{"compound": "potassium magnesium cobalt fluoride K2MgCoF6", "space_group": "No. 123", "method": "r2SCAN+U", "mean atomic volume [Å³ per atom]": 13.0}
{"compound": "cesium sodium lead chloride CsNa2Pb2Cl7", "space_group": "No. 139", "method": "r²SCAN", "volumetric mass density [g/cc]": 3.75, "energy relative to competing phases [meV per atom]": 35, "crystal binding energy relative to isolated atoms [eV per atom]": 3.23}
{"compound": "cesium manganese palladium chloride Cs2MnPdCl6", "space_group": "No. 123", "method": "r2SCAN+U+rVV10", "volumetric mass density [g/cc]": 4.15, "energy relative to competing phases [meV per atom]": 12}
{"compound": "lead thorium fluoride PbThF6", "space_group": "No. 141", "method": "HSE", "computed energy gap [eV]": 6.60}
{"compound": "K2LaS4Br", "space_group": "I-42d", "method": "r²SCAN", "formation energy from the elements [eV per atom]": -1.54}
{"compound": "rubidium lithium beryllium fluoride RbLiBeF4", "space_group": "No. 33", "method": "DD-RSH-CAM with spin-orbit coupling", "computed Eg^dir − Eg (DD-RSH-CAM) [eV]": 0.00}
{"compound": "Br5 I7 La2 Rb6", "space_group": "No. 1", "method": "HSE", "computed minimum direct band gap [eV]": 4.46}
{"compound": "calcium carbide Ca2C3", "space_group": "No. 12", "method": "r²SCAN", "volumetric mass density [g/cc]": 2.66, "crystal binding energy relative to isolated atoms [eV per atom]": 5.67}
{"compound": "calcium strontium orthosilicate", "space_group": "No. 14", "method": "HSE", "formation energy from the elements [eV per atom]": -3.12}
{"compound": "LaAu2Al2", "space_group": "P4/nmm", "method": "r²SCAN", "shear modulus [GPa]": 42, "Young's modulus of elasticity [GPa]": 111}
{"compound": "nickel bismuth sulfide Ni3Bi2S2", "space_group": "No. 12", "method": "r²SCAN", "volumetric mass density [g/cc]": 8.49, "energy relative to competing phases [meV per atom]": -10, "crystal binding energy relative to isolated atoms [eV per atom]": 3.81, "total DOS at the Fermi energy [per eV per atom]": 0.29, "experimental value": "Ni3Bi2S2 (parkerite, Pmc21): density = 8.4 g/cm³"}
{"compound": "Br7 S1 Ta3", "space_group": "No. 8", "method": "an optimally tuned hybrid with spin-orbit coupling", "computed energy gap [eV]": 1.75}
{"compound": "calcium europium hydride CaEu2H6", "space_group": "No. 139", "method": "r2SCAN+rVV10", "remark": "the magnetic order is undecided", "site magnetic moment (max.) [μ_B]": 6.54, "μ0M [T]": 1.28, "absolute spin polarisation at the Fermi level [%]": 86, "lowest energy among non-FM spin configurations, referenced to FM [meV per magnetic atom]": 0.0}
{"compound": "cesium sodium titanium fluoride Cs2NaTiF6", "space_group": "No. 225", "method": "r²SCAN", "shear modulus [GPa]": 18.4, "Young's modulus of elasticity [GPa]": 48}
{"compound": "potassium manganese hydride KMn2H5", "space_group": "No. 189", "method": "r²SCAN", "site magnetic moment (max.) [μ_B]": 3.43, "μ0M [T]": 0.00, "lowest energy among non-FM spin configurations, referenced to FM [meV per magnetic atom]": -115}
{"compound": "Cs3BP2", "space_group": "Immm", "method": "r2SCAN+rVV10", "mean atomic volume [Å³ per atom]": 36.6, "experimental value": "Cs3BP2 (C2/c): volume = 36.78 Å³/atom (diffraction)"}